Computed values

## wurtzite GaN with 16.7% B on the cation sublattice, (0001) film at -3% biaxial strain, one quasi-random Ga40B8N48 cell
PBEsol results
remark: not checked against measurements
lattice parameter a: 2.982 Å
lattice parameter c: 5.123 Å

## orthorhombic TiSi2 [#70], C54 structure, axes b < a < c
r2SCAN results
lattice parameter a: 8.234 Å
unit-cell parameter b: 4.782 Å
c: 8.514 Å
observed: a = 4.8, b = 8.268, c = 8.552 Å (diffraction, on the paper's own axes)

## tetragonal PdBe12 [#139]
r2SCAN results
lattice parameter a: 7.257 Å
c: 4.182 Å
observed: a = 7.271, c = 4.251 Å (ThMn12 type)

## Zr-doped SrTiO3 perovskite (1 Zr replacing Ti per 4 f.u.), stress-free, space group P1, pseudocubic axes a ≤ b ≤ c
r²SCAN+rVV10 results
remark: not checked against measurements; its symmetry isn't settled
lattice parameter a: 3.929 Å
unit cell parameter b: 3.930 Å
c: 4.000 Å
formula-unit volume: 61.77 Å³
avg. ∠M–X–M (X = anion linking MX₆ octahedra): 168.2 °
largest departure of a unit-cell angle from 90°: 0.1 °

## hexagonal AlN (layered, basal planes fixed flat) with 18.8% Zn cation-site occupancy and a compensating N-site vacancy fraction of 6.25%, stress-free, one quasi-random Al39Zn9N45 cell
PBEsol results
remark: not checked against measurements
lattice parameter a: 3.341 Å
lattice parameter c: 4.192 Å

## wurtzite Al0.75Sc0.25N with Lu on 2.08% of the cation sites, stress-free, one quasi-random Al35Sc12LuN48 cell
PBEsol results
remark: not checked against measurements
lattice parameter a: 3.237 Å
lattice parameter c: 5.003 Å

## La-substituted SrTiO3 perovskite (2 La replacing Sr, 1 Sr vacancy, 8-f.u. cell), lowest arrangement found, stress-free, space group P-4m2, pseudocubic axes a ≤ b ≤ c
r²SCAN+rVV10 results
remark: not checked against measurements
lattice parameter a: 3.880 Å
unit cell parameter b: 3.880 Å
c: 3.894 Å
formula-unit volume: 58.63 Å³
avg. ∠M–X–M (X = anion linking MX₆ octahedra): 169.5 °

## polar orthorhombic (Pca21) ZrO2 with Mn on 6.25% of the cation sites and compensating vacancies on 3.12% of the O sites, stress-free, one quasi-random Zr30Mn2O62 cell
PBEsol results
remark: not checked against measurements
lattice parameter a: 5.245 Å
b-axis lattice parameter: 5.044 Å
lattice parameter c: 5.096 Å

## wurtzite AlN with 16.7% Sc on the cation sublattice, (0001) film at -3% biaxial strain, one quasi-random Al40Sc8N48 cell
r²SCAN+rVV10 results
remark: not checked against measurements
lattice parameter a: 3.085 Å
lattice parameter c: 5.119 Å

## 180° wall between polar domains on the (11-20) plane of wurtzite Al0.833Yb0.167N, the armchair inversion boundary, one random arrangement of 240 sites
r²SCAN+rVV10 results
a (single domain): 3.213 Å
c_single-domain: 5.053 Å

## silicon-alloyed rutile TiO2 containing 1 Si in place of Ti per 16 formula units, stress-free, space group Fmmm, the ideal rutile cell's axes a ≤ b
LDA results
remark: not checked against measurements
lattice parameter a: 4.529 Å
unit cell parameter b: 4.529 Å
c: 2.907 Å
formula-unit volume: 29.81 Å³
largest departure of a unit-cell angle from 90°: 0.1 °

## sphalerite-structure GaN:Lu (8.33 at.% of cations), stress-free, one quasi-random Ga44Lu4N48 cell
r2SCAN results
remark: not checked against measurements
lattice parameter a: 4.550 Å

## boron-doped GaN, hexagonal BN-like polymorph with planarity enforced, 4.17% cation-site doping, clamped to the wurtzite phase's (0001) plane at -1% biaxial strain, one quasi-random Ga46B2N48 cell
PBEsol results
remark: not checked against measurements
lattice parameter a: 3.124 Å
lattice parameter c: 5.291 Å

## orthorhombic Tl2PdSe2 [#55], axes c < a < b
r2SCAN results
remark: without dispersion, so weakly bound layers or chains may lie too far apart
lattice parameter a: 6.117 Å
unit-cell parameter b: 11.523 Å
c: 3.709 Å

## magnesium-doped ZnO, hexagonal BN-like polymorph with planarity enforced, 50% cation-site doping, clamped to the wurtzite phase's (0001) plane at +3% biaxial strain, one quasi-random Zn24Mg24O48 cell
LDA results
remark: not checked against measurements
lattice parameter a: 3.312 Å
lattice parameter c: 4.394 Å

## rhombohedral Al5Mo [#167]
PBEsol results
lattice parameter a: 4.9119 Å
c: 26.1461 Å
observed: a = 4.951, c = 26.23 Å (diffraction)